## CsSnClI2 (space group Pmmm)
PET-MAD-S 1.6 (machine-learned potential) results
cell volume per atom: 42 Å^3/atom

## tantalum monoxide (space group Pm-3m)
PBEsol results
cell volume per atom: 12 Å^3/atom
expt.: TaO (Fm-3m): volume = 10.50 Å³/atom (diffraction)